Calculated properties

Compound & Symmetry & Case & Functional & V/N [Å³/atom] & experimental value \\
\hline
brookite TiO2 & Pbca & -3% uniaxial strain along [010] & PET-OMAD-S+D3(BJ) (machine-learned potential) & 10.4 & unstrained TiO2 (Pbca): volume 10.72 Å³/atom (diffraction) \\